Relaxed structures from a DFT study of interstitial Ni in PbS (Fm-3m)

They can include metastable forms and reference structures, such as a clean host or a free molecule. Learned potentials proposed many of the starting structures, and made any amorphous part.

A periodic cell (NiPb27S27), relaxed in r2SCAN+rVV10 with forces of up to 0.11 eV/Å left:
55
Lattice="8.9129 0 -8.9129 0 8.9129 -8.9129 8.9129 8.9129 0" pbc="T T T"
Ni 10.748 9.819 -15.989
S 8.963 8.95 -14.945
S 11.785 11.629 -14.945
S 14.811 14.807 -14.909
Pb 5.998 8.88 -14.799
Pb 8.931 11.863 -14.833
Pb 11.936 14.763 -14.801
Pb 8.922 2.983 -11.879
S 8.851 5.92 -11.946
S 5.876 8.87 -11.944
Pb 8.939 8.913 -11.851
S 14.791 11.824 -11.943
S 8.849 11.875 -11.914
Pb 11.889 11.854 -11.851
S 11.816 14.809 -11.923
Pb 5.974 5.905 -11.842
Pb 11.913 5.868 -11.773
Pb 3.03 8.881 -11.825
Pb 5.979 11.879 -11.836
Pb 8.953 14.823 -11.847
S 11.771 8.883 -11.735
S 8.824 2.993 -8.996
S 5.874 5.922 -8.964
S 8.822 8.902 -9.001
S 14.747 8.895 -8.976
S 5.907 11.871 -8.968
S 11.823 11.916 -8.985
S 8.851 14.816 -8.971
Pb 5.942 2.979 -8.902
Pb 2.991 5.935 -8.856
Pb 8.926 5.948 -8.895
S 11.813 5.97 -8.939
S 2.872 8.946 -8.86
Pb 5.967 8.911 -8.884
Pb 2.993 11.859 -8.896
Pb 8.929 11.868 -8.89
Pb 5.972 14.821 -8.869
Pb 11.905 8.898 -8.834
S 5.863 2.926 -5.996
S 2.913 5.722 -5.991
S 8.875 5.971 -6.002
S 6.091 8.879 -6.042
S 8.829 11.921 -5.991
Pb 0.056 5.934 -5.923
Pb 6.045 5.865 -5.911
S 11.93 8.742 -5.893
Pb 8.994 8.901 -5.922
Pb 11.915 11.782 -5.909
Pb 5.972 11.855 -5.94
Pb 3.352 8.529 -5.558
S 8.845 8.895 -3.075
S 2.902 2.929 -3.049
S 5.875 5.91 -3.035
Pb 6.016 8.892 -2.89
Pb 8.89 8.894 -0.018

A periodic cell (NiPb27S27), relaxed in r2SCAN+rVV10:
55
Lattice="8.9129 0 -8.9129 0 8.9129 -8.9129 8.9129 8.9129 0" pbc="T T T"
S 8.909 8.893 -14.898
S 11.884 11.839 -14.874
S 14.839 14.845 -14.898
Pb 6.009 8.915 -14.832
Pb 8.968 11.864 -14.823
Pb 11.91 14.818 -14.845
S 5.98 8.961 -11.953
S 8.815 5.937 -11.902
Pb 5.936 5.986 -11.877
S 11.85 8.951 -11.915
Pb 5.986 11.863 -11.873
S 8.905 11.866 -11.914
Pb 11.941 11.892 -11.868
S 14.844 11.995 -11.925
S 11.862 14.804 -11.914
Pb 8.979 14.851 -11.882
Pb 11.623 5.637 -11.8
Pb 3.066 8.834 -11.828
Pb 8.922 8.891 -11.84
Pb 15.194 9.185 -11.717
S 8.916 2.951 -8.952
S 8.919 8.902 -8.954
S 5.941 11.916 -8.957
Pb 3.004 5.901 -8.873
S 11.857 5.866 -8.918
S 5.935 5.974 -8.941
S 2.979 8.865 -8.932
Pb 11.997 8.853 -8.912
S 14.884 8.976 -8.911
S 11.887 11.825 -8.94
Pb 8.969 11.877 -8.889
S 8.896 14.838 -8.931
Pb 5.997 3.022 -8.838
Pb 8.914 5.93 -8.845
Pb 0.111 8.895 -8.82
Pb 6.023 8.927 -8.849
Pb 3.025 11.822 -8.839
S 5.933 2.982 -5.967
S 2.933 5.858 -5.989
S 8.906 5.914 -5.957
S 5.966 8.949 -6.012
S 11.872 8.868 -5.996
Pb 11.936 11.824 -5.951
Pb 5.994 11.903 -5.95
S 8.907 11.867 -5.969
Pb 8.924 14.844 -5.977
Pb 5.926 6 -5.881
Pb 3.101 8.823 -5.855
Pb 9.009 8.898 -5.943
Ni 4.448 7.469 -3.262
S 2.976 2.828 -3
Pb 0.056 2.948 -2.951
S 5.95 5.953 -3.01
S 9.052 8.887 -3.036
Pb 5.946 5.964 -0.022

A periodic cell (NiPb27S27, charge +1, atomic moments summing to 0.9 μB), relaxed in r2SCAN+rVV10:
55
Lattice="8.9129 0 -8.9129 0 8.9129 -8.9129 8.9129 8.9129 0" pbc="T T T"
S 8.927 8.91 -14.843
S 11.954 12.06 -14.806
S 14.76 14.669 -14.737
Ni 13.412 13.174 -13.384
S 12.03 14.647 -12.004
S 9.011 5.936 -11.889
S 11.919 8.774 -11.889
Pb 8.909 8.892 -11.914
S 5.975 9.048 -11.873
S 8.871 11.89 -11.883
S 14.827 12.062 -11.931
Pb 8.936 14.854 -11.89
Pb 6.061 6.101 -11.785
Pb 11.722 11.684 -11.746
S 11.908 5.933 -8.992
S 5.966 11.887 -8.973
Pb 11.874 14.847 -8.958
S 8.932 2.984 -8.915
Pb 8.917 5.921 -8.932
S 3.005 8.907 -8.918
Pb 5.932 8.889 -8.942
S 8.941 8.916 -8.907
Pb 11.879 8.884 -8.941
S 14.878 8.91 -8.899
Pb 8.918 11.875 -8.936
S 11.902 11.885 -8.866
Pb 14.854 11.875 -8.943
Pb 5.955 14.853 -8.909
S 8.933 14.859 -8.913
S 5.959 5.935 -8.838
Pb 11.776 6.086 -6.068
Pb 6.117 11.669 -6.136
S 5.994 2.87 -5.979
Pb 2.975 2.986 -5.961
Pb 8.924 2.959 -5.964
S 2.915 6.041 -6.021
Pb 2.957 8.906 -5.977
Pb 8.909 8.882 -5.968
Pb 14.848 8.878 -5.969
Pb 8.888 14.848 -5.973
Pb 5.931 5.896 -5.95
S 8.854 5.936 -5.939
S 5.958 8.784 -5.93
S 11.902 9.042 -5.945
S 8.981 11.888 -5.946
Pb 5.936 2.989 -2.998
Pb 2.984 5.896 -3
Pb 5.943 8.913 -2.989
S 8.947 8.911 -2.971
Pb 11.875 8.882 -2.999
Pb 8.902 11.874 -2.991
S 2.952 2.858 -2.94
S 6.039 6.045 -2.901
Pb 2.968 2.958 -0.009
Pb 8.907 8.91 -0.027

A periodic cell (NiPb64S64, charge +2, atomic moments summing to 1.7 μB), relaxed in r2SCAN+rVV10:
129
Lattice="-11.8838 0 11.8838 0 11.8838 11.8838 -11.8838 11.8838 0" pbc="T T T"
S -8.918 8.915 2.894
S -2.977 2.973 2.967
Pb -8.921 5.944 2.995
S -5.942 5.944 2.972
Pb -5.951 8.912 2.98
S -11.892 11.887 2.963
S -5.951 2.916 5.943
Pb -8.918 2.991 5.936
Pb -2.969 2.961 5.923
Pb -11.857 5.944 5.934
Pb -5.944 5.943 5.934
S -2.974 5.945 5.935
S -8.912 5.992 5.945
S -11.957 8.915 5.937
Pb -8.926 8.921 5.93
Pb -2.986 8.911 5.942
S -14.873 11.882 5.947
Pb -11.903 11.89 5.926
S -8.921 11.937 5.934
Pb -5.948 11.858 5.938
S -11.881 14.865 5.939
Pb -8.916 14.857 5.94
Pb -5.961 0.011 5.952
S -5.995 8.893 5.99
Pb -8.904 0.013 8.895
S -8.91 2.912 8.904
Pb -5.946 2.994 8.908
S -11.883 5.945 8.913
Pb -8.921 5.946 8.912
Pb -3.003 5.945 8.911
Pb -14.851 5.96 8.912
S -5.95 5.994 8.907
S -14.765 8.924 8.911
Pb -11.874 8.912 8.903
S -8.862 8.89 8.858
Pb -5.939 8.922 8.918
S -2.898 8.915 8.911
Pb -14.82 11.915 8.906
S -11.88 11.884 8.905
Pb -8.917 11.864 8.907
S -5.941 11.937 8.914
S -17.82 11.99 8.919
Pb -11.931 14.802 8.908
S -8.917 14.798 8.91
S -14.854 14.86 8.905
Pb -5.95 14.857 8.906
S -11.933 17.821 8.926
Pb -17.673 9.104 9.068
Pb -9.145 17.614 9.133
Pb -5.944 5.945 11.848
Pb -14.857 2.978 11.882
S -11.887 2.973 11.878
Pb -8.931 2.962 11.885
S -14.872 5.95 11.866
Pb -11.894 5.932 11.886
S -8.919 5.945 11.881
Pb -17.827 5.961 11.888
Pb -20.787 8.911 11.876
Pb -14.824 8.91 11.914
S -11.889 8.909 11.881
Pb -8.912 8.911 11.868
Pb -2.964 8.925 11.891
S -20.791 11.881 11.866
Pb -17.833 11.915 11.918
S -14.857 11.886 11.881
Pb -11.893 11.885 11.884
S -8.912 11.884 11.873
Pb -5.935 11.891 11.894
S -2.971 11.887 11.883
Pb -14.85 14.846 11.887
Pb -8.916 14.801 11.922
S -17.832 14.861 11.882
S -11.89 14.853 11.881
S -5.948 14.866 11.873
S -14.866 17.829 11.872
Pb -11.935 17.826 11.928
S -8.931 17.822 11.926
S -11.884 20.793 11.877
S -17.828 8.925 11.972
S -5.944 8.915 11.953
Pb -11.892 2.978 14.847
Pb -14.852 5.931 14.844
Pb -8.921 5.958 14.844
S -14.858 8.909 14.85
Pb -11.921 8.909 14.817
S -8.918 8.924 14.762
Pb -20.813 11.891 14.835
Pb -14.854 11.885 14.844
S -11.889 11.886 14.85
Pb -8.914 11.914 14.813
Pb -17.83 14.799 14.804
Pb -11.897 14.845 14.841
Pb -5.934 14.844 14.844
S -14.857 14.853 14.848
S -8.915 14.861 14.848
S -17.812 17.819 14.808
Pb -14.809 17.825 14.801
Pb -11.899 20.807 14.84
S -11.871 5.949 14.868
Pb -5.959 8.913 14.856
S -17.833 11.882 14.859
S -5.955 11.878 14.867
Pb -2.985 11.883 14.858
S -20.799 14.865 14.857
S -11.877 17.828 14.861
S -14.862 20.793 14.855
Pb -17.599 17.601 17.587
Pb -9.074 9.098 17.667
Pb -11.895 5.96 17.819
S -11.976 8.925 17.821
S -14.866 11.883 17.825
Pb -11.924 11.914 17.825
S -8.925 11.987 17.814
S -17.827 14.799 17.818
Pb -14.813 14.799 17.821
S -11.89 14.861 17.823
S -14.816 17.82 17.806
Pb -14.866 20.794 17.836
S -20.758 17.968 17.863
S -18.01 20.619 18.005
Ni -19.293 19.057 19.3
S -20.609 20.607 20.605
Pb -11.885 8.913 20.78
Pb -14.844 11.892 20.804
S -11.872 11.881 20.784
Pb -11.894 14.845 20.805
S -14.863 14.866 20.79
S -17.861 17.964 20.76
Pb -11.881 11.883 23.754

A periodic cell (NiPb64S64), relaxed in r2SCAN+rVV10:
129
Lattice="-11.8838 0 11.8838 0 11.8838 11.8838 -11.8838 11.8838 0" pbc="T T T"
Pb -5.928 5.934 0.012
S -8.904 8.911 2.942
Pb -5.936 3.009 3.012
S -2.955 2.973 2.984
S -5.934 5.949 2.987
Pb -5.936 8.915 2.978
Pb -14.802 11.887 3.022
S -11.894 11.887 2.983
S -8.888 11.887 5.806
Pb -8.913 2.977 5.939
S -8.914 5.943 5.929
S -2.971 5.95 5.946
S -11.894 8.917 5.93
Pb -8.912 8.882 5.9
S -14.841 11.887 5.929
Pb -11.931 11.887 5.894
S -11.893 14.857 5.93
S -5.946 2.98 5.967
Pb -2.975 2.994 5.952
Pb -5.947 5.958 5.965
S -5.948 8.913 5.959
Pb -2.978 8.924 5.954
Pb -17.844 11.887 6.006
Pb -9.219 11.886 8.605
Pb -11.884 2.977 8.911
S -8.928 2.975 8.896
Pb -5.959 2.993 8.934
S -11.894 5.943 8.91
Pb -8.92 5.952 8.903
S -5.951 5.954 8.925
Pb -2.989 5.958 8.923
S -14.881 8.911 8.92
Pb -11.923 8.882 8.912
S -8.961 8.9 8.862
S -2.987 8.914 8.922
Pb -20.792 11.888 8.917
Pb -14.913 11.887 8.936
S -12.018 11.887 8.937
S -5.918 11.887 8.892
S -14.881 14.863 8.919
Pb -11.924 14.892 8.911
S -8.961 14.875 8.862
S -11.894 17.831 8.909
Pb -8.92 17.822 8.903
Pb -5.983 8.977 8.963
S -17.859 11.887 8.95
Pb -5.983 14.797 8.963
Ni -7.43 11.892 10.406
Pb -8.861 8.979 11.84
Pb -8.859 14.796 11.839
Pb -14.811 3.009 11.888
S -11.857 2.98 11.878
Pb -8.89 2.994 11.865
S -14.837 5.949 11.889
Pb -11.858 5.958 11.877
S -8.898 5.954 11.872
S -17.807 8.915 11.901
Pb -14.846 8.915 11.887
S -11.865 8.913 11.875
S -5.89 8.902 11.934
Pb -23.703 11.887 11.865
S -20.759 11.887 11.85
Pb -17.824 11.886 11.885
S -14.857 11.887 11.887
Pb -11.918 11.887 11.864
S -8.941 11.888 11.915
S -2.83 11.887 11.861
S -17.807 14.86 11.901
Pb -14.846 14.858 11.887
S -11.865 14.861 11.875
S -5.89 14.874 11.933
Pb -17.811 17.839 11.896
S -14.837 17.825 11.889
Pb -11.858 17.816 11.877
S -8.899 17.82 11.872
Pb -14.81 20.765 11.888
S -11.856 20.795 11.878
Pb -5.628 11.885 12.196
Pb -11.872 2.994 14.848
Pb -8.901 5.958 14.834
Pb -11.87 8.925 14.845
S -8.902 8.913 14.838
Pb -20.772 11.887 14.795
Pb -11.869 14.85 14.845
S -20.788 14.863 14.826
S -8.902 14.861 14.838
Pb -8.901 17.816 14.833
Pb -11.872 20.78 14.848
S -11.878 5.95 14.852
Pb -14.846 5.952 14.861
S -14.847 8.915 14.861
S -17.821 11.887 14.855
Pb -14.841 11.887 14.868
S -11.883 11.888 14.856
Pb -8.887 11.887 14.892
Pb -17.82 14.858 14.862
S -14.847 14.859 14.861
S -17.819 17.825 14.87
Pb -14.847 17.822 14.86
S -11.878 17.825 14.852
Pb -17.82 20.765 14.897
S -14.839 20.801 14.869
S -5.963 11.887 14.994
Pb -11.886 5.953 17.822
S -11.887 8.916 17.821
Pb -8.913 8.915 17.824
Pb -17.844 11.887 17.792
S -14.852 11.888 17.825
Pb -11.893 11.888 17.816
S -8.914 11.888 17.83
Pb -14.862 14.85 17.838
Pb -20.796 14.892 17.784
S -17.833 14.861 17.843
S -11.887 14.859 17.82
S -20.798 17.832 17.813
Pb -17.831 17.816 17.848
S -14.855 17.825 17.829
Pb -11.886 17.821 17.821
Pb -14.859 20.78 17.836
S -17.83 20.794 17.852
Pb -11.884 8.915 20.795
Pb -14.818 11.887 20.822
S -11.883 11.887 20.794
S -14.87 14.86 20.806
S -17.836 17.82 20.809
Pb -14.873 17.817 20.806
S -20.812 20.8 20.78
Pb -17.843 20.781 20.818
Pb -20.774 20.781 23.749

A periodic cell (NiPb64S64, charge +1, atomic moments summing to 0.9 μB), relaxed in r2SCAN+rVV10:
129
Lattice="-11.8838 0 11.8838 0 11.8838 11.8838 -11.8838 11.8838 0" pbc="T T T"
Pb -3.418 5.504 2.543
S -2.991 2.777 2.97
Pb -0.06 2.958 2.981
S -6.147 5.927 2.976
S -8.898 8.893 2.976
Pb -5.972 8.871 2.977
S -11.912 11.906 2.974
Pb -8.934 11.87 2.965
Pb -2.993 2.929 5.918
S -5.958 2.956 5.928
S -8.923 5.93 5.939
Pb -5.989 5.929 5.917
S -2.957 5.926 5.877
S -11.882 8.906 5.94
Pb -8.935 8.902 5.942
S -5.946 8.893 5.939
S -14.868 11.864 5.936
Pb -11.903 11.869 5.939
S -8.926 11.875 5.939
Pb -5.977 11.874 5.929
S -11.903 14.842 5.939
Pb -8.932 14.83 5.93
Pb -3.012 9.02 6.037
Pb -11.802 17.798 6.019
S -8.934 2.957 8.912
Pb -5.967 2.954 8.9
S -11.909 5.934 8.939
Pb -8.938 5.928 8.91
S -5.968 5.924 8.905
S -14.864 8.892 8.921
Pb -11.901 8.901 8.909
S -8.923 8.899 8.916
Pb -5.977 8.889 8.914
S -2.981 8.893 8.946
S -17.845 11.867 8.911
Pb -14.876 11.863 8.909
S -11.904 11.876 8.916
Pb -8.936 11.867 8.909
S -5.963 11.866 8.909
Pb -2.99 11.871 8.912
S -14.875 14.835 8.902
Pb -11.916 14.829 8.914
S -8.935 14.839 8.91
Pb -5.983 14.822 8.899
Pb -14.873 17.809 8.921
Pb -8.936 17.813 8.912
Pb -11.886 20.799 8.921
S -11.911 17.818 8.956
S -14.873 5.924 11.703
Pb -2.996 14.745 11.781
S -14.883 17.802 11.841
Pb -6.066 17.808 11.784
S -11.92 2.954 11.885
Pb -8.952 2.956 11.882
Pb -11.939 5.941 11.876
S -8.943 5.927 11.882
Pb -5.993 5.913 11.855
S -17.846 8.882 11.886
Pb -14.866 8.872 11.871
S -11.899 8.899 11.874
Pb -8.933 8.893 11.87
S -5.961 8.887 11.88
S -20.818 11.87 11.882
Pb -17.85 11.854 11.881
S -14.876 11.853 11.881
Pb -11.914 11.873 11.869
S -8.936 11.867 11.881
Pb -5.983 11.856 11.863
S -2.993 11.852 11.867
S -17.857 14.828 11.874
Pb -14.893 14.818 11.857
S -11.915 14.839 11.881
Pb -8.951 14.823 11.864
S -5.971 14.83 11.876
Pb -11.936 17.811 11.878
S -8.948 17.81 11.868
Pb -14.879 20.759 11.881
S -11.901 20.782 11.899
Pb -8.938 20.794 11.885
Pb -11.896 23.752 11.884
Pb -5.972 8.877 14.85
Pb -11.835 8.968 14.839
Pb -8.94 11.865 14.85
Pb -6.07 14.742 14.849
Pb -17.882 14.812 14.839
S -14.882 14.761 14.847
S -17.944 17.804 14.849
Pb -14.888 17.797 14.838
Pb -9.013 17.807 14.849
Pb -14.882 23.674 14.847
Pb -8.939 5.936 14.855
S -12.112 6.045 14.938
S -14.768 8.739 14.898
S -8.878 8.89 14.861
S -17.852 11.856 14.853
Pb -14.866 11.864 14.851
S -11.914 11.924 14.86
S -5.982 11.857 14.853
S -20.828 14.837 14.855
Pb -11.934 14.836 14.851
S -8.946 14.823 14.854
S -11.987 17.835 14.87
S -14.85 20.708 14.862
Pb -11.911 20.782 14.854
Ni -13.926 6.944 16.018
Pb -8.925 8.918 17.84
S -14.866 11.906 17.818
Pb -11.884 11.881 17.838
S -8.924 11.876 17.824
S -17.844 14.837 17.816
Pb -14.878 14.843 17.8
Pb -8.942 14.844 17.833
S -11.9 14.859 17.827
S -20.773 17.817 17.82
Pb -17.853 17.811 17.8
S -14.866 17.814 17.755
Pb -11.912 17.816 17.819
S -17.819 20.782 17.828
Pb -14.871 20.78 17.819
Pb -17.843 23.747 17.832
S -11.87 8.924 17.851
Pb -14.88 17.807 20.718
S -11.902 11.877 20.802
Pb -8.93 11.874 20.801
S -14.875 14.823 20.784
Pb -11.897 14.845 20.794
S -17.864 17.809 20.788
S -20.807 20.784 20.802
Pb -17.843 20.792 20.792

A periodic cell (NiPb27S27, charge +2, atomic moments summing to 1.7 μB), relaxed in r2SCAN+rVV10:
55
Lattice="8.9129 0 -8.9129 0 8.9129 -8.9129 8.9129 8.9129 0" pbc="T T T"
S 8.928 9.013 -14.894
S 11.863 11.917 -14.862
S 14.896 14.843 -14.891
Pb 8.962 6.054 -14.781
Pb 11.9 14.889 -14.834
Pb 14.736 11.831 -14.737
Pb 8.921 8.815 -11.982
S 8.947 11.866 -11.972
Pb 11.962 11.886 -11.967
S 5.952 8.937 -11.89
S 11.885 8.923 -11.882
S 14.867 11.906 -11.864
S 11.888 14.857 -11.879
Pb 14.834 14.883 -11.907
Pb 11.892 17.817 -11.897
S 8.921 5.915 -11.822
Pb 9.302 11.473 -9.311
Pb 14.775 6.057 -8.963
S 8.955 8.784 -8.956
S 8.938 2.88 -8.949
Pb 5.991 2.966 -8.919
Pb 2.982 5.939 -8.916
Pb 8.915 5.9 -8.916
S 11.82 5.921 -8.911
S 5.902 6 -8.935
Pb 11.973 8.819 -8.926
S 2.983 8.912 -8.913
Pb 5.933 8.902 -8.928
S 14.887 9.003 -8.926
Pb 2.976 11.866 -8.932
S 11.96 11.867 -8.939
S 6 11.997 -8.906
Pb 8.92 17.79 -8.931
S 8.803 14.642 -8.798
Ni 7.776 12.837 -7.804
S 5.954 2.984 -5.956
Pb 8.913 2.974 -5.997
Pb 5.959 5.934 -5.961
S 3.008 5.967 -5.951
Pb 2.996 8.895 -5.953
S 5.955 8.918 -5.954
S 8.903 12.019 -6.02
Pb 2.991 2.976 -5.941
S 8.943 6.011 -5.906
Pb 8.923 8.909 -5.94
S 11.891 8.946 -5.947
Pb 14.843 8.912 -5.937
S 2.985 2.98 -2.979
Pb 5.934 2.973 -3.001
Pb 2.994 5.94 -2.996
Pb 8.912 5.942 -2.988
S 5.96 5.956 -3
Pb 5.949 8.888 -3
S 8.919 8.909 -2.984
Pb 8.924 11.864 -2.986

A periodic cell (NiPb64S64), relaxed in r2SCAN+rVV10 with forces of up to 0.10 eV/Å left:
129
Lattice="-11.8838 0 11.8838 0 11.8838 11.8838 -11.8838 11.8838 0" pbc="T T T"
Pb -2.968 2.961 0.005
Pb -5.936 5.929 0.019
Pb -8.915 8.911 0.037
S -11.917 11.896 2.94
S -2.981 2.966 2.972
Pb -0.007 2.967 2.966
Pb -8.916 5.932 3.002
S -5.939 5.921 2.983
Pb -5.936 8.906 2.997
S -8.963 8.943 3.089
Ni -10.016 9.932 4.84
S -5.921 2.956 5.943
S -8.931 5.778 5.93
Pb -11.857 5.932 5.941
S -2.978 5.916 5.942
Pb -14.818 8.91 5.941
S -11.766 8.944 5.893
S -5.766 8.908 5.922
S -8.985 11.743 5.87
Pb -5.934 11.845 5.937
S -14.921 11.866 5.928
Pb -11.896 11.883 5.947
Pb -14.835 14.826 5.942
Pb -8.915 14.811 5.942
S -11.872 14.892 5.93
Pb -5.857 5.851 5.95
Pb -8.536 8.54 6.318
S -8.913 2.952 8.934
Pb -14.836 5.93 8.92
S -11.873 5.919 8.918
S -5.938 5.919 8.921
Pb -17.804 8.892 8.935
S -14.86 8.898 8.919
Pb -11.859 8.904 8.92
S -2.978 8.897 8.931
Pb -8.919 11.844 8.922
S -17.83 11.865 8.912
Pb -14.854 11.863 8.919
S -11.886 11.863 8.931
S -5.946 11.857 8.91
Pb -17.809 14.828 8.931
S -14.853 14.837 8.916
Pb -11.871 14.84 8.919
S -8.913 14.827 8.924
Pb -5.939 14.827 8.917
Pb -14.838 17.798 8.934
S -11.878 17.807 8.917
Pb -8.898 17.795 8.938
Pb -8.906 5.85 8.999
Pb -5.86 8.895 8.996
S -8.933 8.902 9.088
S -20.812 11.865 11.82
S -11.878 20.791 11.818
S -11.884 2.965 11.875
S -14.855 5.928 11.885
Pb -11.888 5.934 11.894
S -8.914 5.914 11.879
S -17.821 8.897 11.88
Pb -14.845 8.901 11.894
S -11.881 8.905 11.866
S -5.924 8.898 11.878
Pb -17.822 11.862 11.887
S -14.865 11.872 11.875
Pb -11.876 11.868 11.891
S -8.922 11.868 11.856
Pb -5.947 11.879 11.89
S -2.984 11.872 11.872
Pb -0.005 11.878 11.875
Pb -20.798 14.825 11.905
S -17.824 14.838 11.887
Pb -14.846 14.84 11.893
S -11.883 14.849 11.878
Pb -8.911 14.836 11.893
S -5.94 14.841 11.884
Pb -17.807 17.799 11.903
S -14.852 17.813 11.889
Pb -11.871 17.808 11.885
S -8.914 17.808 11.883
Pb -14.837 20.787 11.903
Pb -8.904 8.898 11.961
Pb -20.792 11.882 14.843
S -5.961 11.869 14.849
Pb -11.909 20.767 14.831
Pb -14.846 5.934 14.852
S -11.886 5.94 14.855
S -14.874 8.906 14.858
Pb -11.876 8.901 14.864
S -8.945 8.917 14.93
S -17.809 11.865 14.856
Pb -14.849 11.869 14.863
S -11.887 11.866 14.853
Pb -8.918 11.865 14.865
Pb -2.981 11.88 14.851
Pb -17.82 14.842 14.868
S -14.863 14.85 14.857
Pb -11.878 14.833 14.861
S -8.923 14.849 14.862
Pb -5.945 14.839 14.853
S -20.81 14.891 14.867
Pb -20.796 17.801 14.887
S -17.824 17.807 14.864
Pb -14.856 17.81 14.87
S -11.879 17.791 14.861
Pb -17.818 20.784 14.886
S -14.922 20.794 14.862
Pb -14.779 8.899 17.836
S -11.809 8.917 17.795
S -8.949 11.811 17.793
S -14.887 11.87 17.818
Pb -11.876 11.864 17.823
S -17.814 14.833 17.826
Pb -14.846 14.838 17.828
S -11.877 14.85 17.817
Pb -8.906 14.776 17.833
S -20.801 17.748 17.825
Pb -23.735 17.8 17.828
Pb -17.801 17.793 17.842
S -14.86 17.808 17.826
S -17.756 20.778 17.817
Pb -17.814 23.729 17.829
Pb -20.764 20.766 17.858
Pb -14.848 11.878 20.794
S -11.891 11.868 20.78
S -14.856 14.841 20.8
Pb -11.887 14.837 20.794
S -17.818 17.802 20.806
Pb -23.737 20.785 20.805
Pb -20.795 23.729 20.811
S -20.806 20.778 20.867

A periodic cell (NiPb27S27), relaxed in r2SCAN+rVV10:
55
Lattice="8.9129 0 -8.9129 0 8.9129 -8.9129 8.9129 8.9129 0" pbc="T T T"
S 11.909 11.879 -14.859
Pb 6.003 8.908 -14.833
S 8.931 8.909 -14.841
S 14.894 14.852 -14.847
S 8.915 5.869 -11.904
S 5.985 8.908 -11.878
Pb 8.964 8.864 -11.858
S 11.917 8.911 -11.918
Pb 5.981 11.843 -11.895
S 8.955 11.835 -11.892
Pb 11.896 11.89 -11.892
S 14.877 11.868 -11.875
S 11.956 14.795 -11.921
Pb 14.847 14.826 -11.924
Pb 11.904 17.767 -11.854
Pb 14.814 8.838 -11.818
Ni 12.234 7.401 -10.434
Pb 8.935 5.981 -8.981
Pb 14.797 6.009 -9
Pb 11.862 14.901 -8.981
Pb 8.9 0.021 -8.914
Pb 5.987 3.008 -8.921
S 8.946 2.996 -8.919
S 11.933 5.925 -8.91
S 6.006 5.951 -8.895
Pb 5.964 8.925 -8.904
S 3.002 8.957 -8.893
S 8.93 8.953 -8.891
S 14.905 8.962 -8.879
Pb 2.991 11.872 -8.939
S 5.956 11.894 -8.913
Pb 8.873 11.926 -8.931
S 11.908 11.992 -8.924
S 8.95 14.87 -8.923
Pb 11.826 9.175 -8.639
S 3.028 5.945 -6.072
Pb 8.921 2.96 -5.96
Pb 5.972 5.941 -6
Pb 3.01 8.905 -5.986
Pb 5.945 11.882 -5.953
Pb 11.895 11.88 -5.967
Pb 8.843 14.854 -6.025
S 5.962 2.966 -5.937
S 8.956 5.932 -5.948
Pb 11.872 5.942 -5.932
S 5.962 8.917 -5.944
Pb 8.875 8.911 -5.906
S 8.948 11.88 -5.947
S 11.893 8.898 -5.835
Pb 2.816 5.646 -3.295
S 3.003 2.839 -2.97
S 6.011 5.898 -2.98
Pb 8.871 5.913 -3.022
S 8.938 8.865 -2.968
Pb 8.862 11.819 -2.984
